formula  symmetry  system  experimental value  theory  remark  volume [Å³/atom]
AgAlHfPd  F-43m, no. 216  -  -  MS-PBEl  -  16.8
CsI4MgRb  Cmcm, no. 63  -  -  DFT (PBEsol)  -  43.6
AsO4Sn  I-4m2, no. 119  -  -  optB88-vdW  -  13.9
K2SnCl4I2  I4/mmm  -  -  MACE-MPA-0 (machine-learned potential)  -  35.3
TaPt2Ni  I4/mmm  +3% uniaxial strain along [001]  -  BEEF-vdW  -  15.1
carbon dioxide  Pbcn, no. 60  pressurized to 0.5 GPa  CO2 (Pa-3) at ambient pressure: volume 14.82 Å³/atom (150 K, diffraction)  DFT-LDA  -  11.5
GaMnSn  I4/mmm, no. 139  AFM stacking of FM (110) layers  -  r2SCAN meta-GGA  -  19.2
C6H6N2O4S  Cc  -  volume 10.65 Å³/atom (291 K, diffraction)  HSE06+D3  -  10.1
CGe5Si4  Imm2, no. 44  -0.5% biaxial strain parallel to (001)  -  DFT (PBEsol)  -  18.8
S4Sr2V  I4/mmm, no. 139  -  -  DFT (PBEsol)  -  21.8
WZ indium(III) phosphide  -  -  InP (F-43m): volume 25.03 Å³/atom (diffraction)  r2SCAN meta-GGA  -  25.7
La3BiSe2  P-3m1  at 0.5 GPa  -  r2SCAN meta-GGA  -  30.8
S7TeW3Zr  P3m1, no. 156  -  -  rev-vdW-DF2  -  19.7
ordered InAs0.2Sb0.8  R3m, no. 160  -  -  AM05  -  33.7
Ni7PdSi8  Cm, no. 8  +2% biaxial strain parallel to (010)  -  GFN1-xTB (tight binding)  doubtful: it relaxed to a cell whose proportions differ from the given one's by over 8%  14.3
Ga2AlP3  Cm  Cm order with 44% unlike pairs  -  PBEsol+D3(BJ)  -  20.1